Compound; Symmetry; Case; Method; Remark; Result; experiment
Ga2V2Nb; -; (001) film, approximately 10 Å in thickness, {110}-oriented in the parent tetragonal frame, tantalum in place of the outermost vanadium; HSE12s; doubtful: the cells may be in different spin or electronic states, so their differences needn't come from the stated change; work function 3.61 eV; -
sodium titanium disulfide; -; (11-20) film, ~10 Å thick, outermost Na replaced by Li; DFT (PBEsol); -; max. atomic spin moment ms 0.252 μ_B; -
CsRbAuP; Ama2; -; DFT (PBEsol); doubtful; "one-third of the trace of the high-frequency dielectric tensor 7.148; directionally averaged long-wavelength refractive index 2.674"; -
CdKCO3F; P-6c2, no. 188; -; HSE06 hybrid DFT; -; "calculated largest gap near EF 4.923 eV; calculated occupied-unoccupied gap 4.923 eV"; CdKCO3F (P-6m2): optical gap 5.11 eV (powder, diffuse reflectance)
PbCuY(10-10) surface; P6_3mc, no. 186; t_film = 3.9 Å; HSE03; -; density of states N(E) averaged over approximately EF ± 0.2 eV 0.505 states/eV per atom; -
V3WSe8; Cm, no. 8; sheet, 2 layers thick; r²SCAN+rVV10; -; "density of states N(E) averaged over approximately EF ± 0.2 eV 0.157 states/eV per atom; max. atomic spin moment ms 1.159 μ_B"; -
W2SeTe3; P2/m, no. 10; sheet, 2 layers thick; rev-vdW-DF2; -; CBM effective mass 0.51 m0; -
AlRhFeHf; -; (110) film, thickness: approx. 9 Å; r2SCAN meta-GGA; doubtful; work function 4.33 eV; -
CmAs; Fm-3m; (001) surface, 14.5 Å film; HISS; -; work function 4.09 eV; -
Mg3Y3CuGe2; P-62m; neutral Y vacancy, 27-atom cell; r2SCAN meta-GGA; -; "mean outward displacement of first-shell atoms from the defect site -0.031 Å; greatest distance moved by any host atom 0.279 Å"; -
Cu6Y6Te2Se; P-62m, no. 189; -; PET-OMAD-S (machine-learned potential); -; "shear sound speed (polycrystalline) 2.012 km s⁻¹; Debye temperature ΘD from the average sound velocity 240.4 K"; -
MgCaBa2Ge2; Pmc2_1, no. 26; -; DFT-LDA; -; calculated bandgap energy 0.19 eV; -
Al5GaP3As3; Pm, no. 6; neutral interstitial H atom, supercell size: 24 atoms, reference: pure elements; r²SCAN+D3(BJ); doubtful: it includes the strain energy of another functional's geometry; formation energy 1.82 eV; -
V2CS; R-3m; Se substituting for S, 1 in 7; r2SCAN meta-GGA; -; substitutional energy 0.82 eV; -
InPd2Zr; -; (110) film, ~9 Å thick, outermost In replaced by Cd; DFT (PBEsol); -; density of states N(E) averaged over approximately EF ± 0.2 eV 0.591 states/eV per atom; -
digallium tetraiodide; C2/m, no. 12; Zn atom occupying a Ga lattice site, 1/8 substitution; r²SCAN+D3(BJ); doubtful: it includes the strain energy of another functional's geometry; substitutional energy 0.77 eV; -
AlAuNiHf; P-3m1, no. 164; Sc atom occupying a Hf lattice site, 1/8 substitution; DFT (PBEsol); -; density of states N(E) averaged over approximately EF ± 0.4 eV 0.441 states/eV per atom; -
AlIn4P4Sb; I-4m2, no. 119; As atom occupying a P lattice site (next to 4 In), 1/12 substitution; SG4; doubtful: it includes the strain energy of another functional's geometry; substitutional energy 0.02 eV; -
Sn4AgPt3Ba2; P-4m2, no. 115; neutral Pt vacancy defect (5-fold site), supercell size: 30 atoms, reference: pure elements; r2SCAN meta-GGA; -; formation energy 2.14 eV; -
Ga2In3AsSb4(010) surface; Cm, no. 8; t_film = 6.7 Å; HSE06 hybrid DFT; -; calculated direct band gap 0.839 eV; -
Ca2AgAl7; P4mm; neutral Al vacancy (site 3 of 5), 40-atom cell; r²SCAN+SOC; -; density of states N(E) averaged over approximately EF ± 0.4 eV 0.273 states/eV per atom; -
Mn6Ge2P; P-62m; (10-10) surface, 10.9 Å film; DFT (PBEsol); -; work function 4.63 eV; -
Ga2AuPdSr; Cmme, no. 67; -; BEEF-vdW; -; density of states N(E) averaged over approximately EF ± 0.4 eV 0.497 states/eV per atom; -
CdZn4Mg3S2Se2Te4; P1, no. 1; -; HSE06 hybrid DFT; -; V/N 27.0 Å³ per atom; -